Computed values

Compound  Space group  Case  expt.  Functional  Computed band-gap energy [eV]
trigonal MgZn₅Se₄Te₂  P31m  -  -  DFT-HSE06  2.30
rhombohedral Mg₄Te₇O  R3  -  -  B1WC  1.20
monoclinic Zr₁₀AgAu  C2/m  -  -  DFT-PBEsol  0.00
LuCuO2  R-3m  -  -  DD-RSH-CAM  4.81
hexagonal HfZr₂RuN₄  P6̄m2  using the HfZr₂TiN₄ cell parameters  -  r2SCAN+SOC  0.00
β-cristobalite SiO₂  I4̄2d  +3% [110]/[001] shear strain  unstrained SiO2 (phase not stated): band gap 9.0 eV (indirect)  GW (G0W0@PBEsol)  8.79
LaTaTe4  Cmc21  -  -  DFT (LDA)  0.00
Ba3P2O2Se6  P-3m1  -  -  DD-RSH-CAM+SOC  2.59
tetragonal ordered Cd₀.₂₅Zn₀.₇₅Se  P4̄m2  ε_biax = +0.75% in the (110) plane  Cd0.25Zn0.75Se (alloy, F-43m): band gap 2.46 eV (film, 15 K, photoluminescence)  PBEsol+U  1.11
tetragonal MgCd₂S₂Se  I4̄m2  -  -  AM05  1.37
monoclinic TiMoSi₄  C2/m  -  -  rev-vdW-DF2  0.00
tetragonal MoTi₈  I4/mmm  -  -  DFT-HSE06  0.00